Al₃PAsSb (P3m1) by r2SCAN (remark: without LO-TO splitting) => top zone-centre optical mode 445 cm^-1
Hf₂PtSe₆ (hafnium platinum selenide) (R-3), fixed Hf₂ZrSe₆ cell by rVV10 (remark: without LO-TO splitting) => top zone-centre optical mode 198 cm^-1
intermetallic BaCa₃Zn₂ (P4mm), fixed BaSr₃Zn₂ cell by PBEsol (remark: without LO-TO splitting) => top zone-centre optical mode 141 cm^-1
intermetallic Au₂AgZn (P4/mmm) by r2SCAN (remark: without LO-TO splitting) => top zone-centre optical mode 170 cm^-1
Sb₂Se₃ (diantimony triselenide) (R-3c) by r2SCAN (remark: without LO-TO splitting) => top zone-centre optical mode 207 cm^-1; vs experiment: Sb2Se3 (orthorhombic Pbnm, Pnma): highest zone-centre phonon = 213.3 cm⁻¹ (single crystal, Raman spectroscopy)
RhCuAg4 (Pmmm) by HSE06 (remark: without LO-TO splitting) => top zone-centre optical mode 183 cm^-1
IrSF (P3m1), under an applied pressure of 4 GPa by rVV10 (remark: without LO-TO splitting) => top zone-centre optical mode 455 cm^-1
Rb₂ThCl₄IBr (Cm) by PET-OMat-S (machine-learned potential) (remark: without LO-TO splitting) => top zone-centre optical mode 280 cm^-1
Ga₆P₂As₃Sb (P-4m2) by HSE06 (remark: without LO-TO splitting) => top zone-centre optical mode 364 cm^-1
InSbCl₆ (P312) by rVV10 (remark: without LO-TO splitting) => top zone-centre optical mode 248 cm^-1
LaZn2InGe (Imm2) by PBEsol (remark: without LO-TO splitting) => top zone-centre optical mode 242 cm^-1
CoNiTe₂O₂ (P4mm), (001) plane strained biaxially by -1.2% by PBEsol (remark: without LO-TO splitting) => top zone-centre optical mode 613 cm^-1
theta-aluminum(III) oxide by PBEsol (remark: without LO-TO splitting) => top zone-centre optical mode 816 cm^-1; vs experiment: Al2O3 (corundum, R-3c): highest zone-centre phonon = 751 cm⁻¹ (ceramic, Raman backscattering)
wurtz-stannite Ag₂CdSiS₄, (010) plane strained biaxially by -0.8% by HSE06 (remark: without LO-TO splitting) => top zone-centre optical mode 531 cm^-1
Cs2SnHgBr6 (R-3) by MACE-MPA-0+D3(BJ) (machine-learned potential) (remark: without LO-TO splitting) => top zone-centre optical mode 130 cm^-1
intermetallic VNi₅ (Cmmm) by MACE-MPA-0 (machine-learned potential) (remark: without LO-TO splitting) => top zone-centre optical mode 266 cm^-1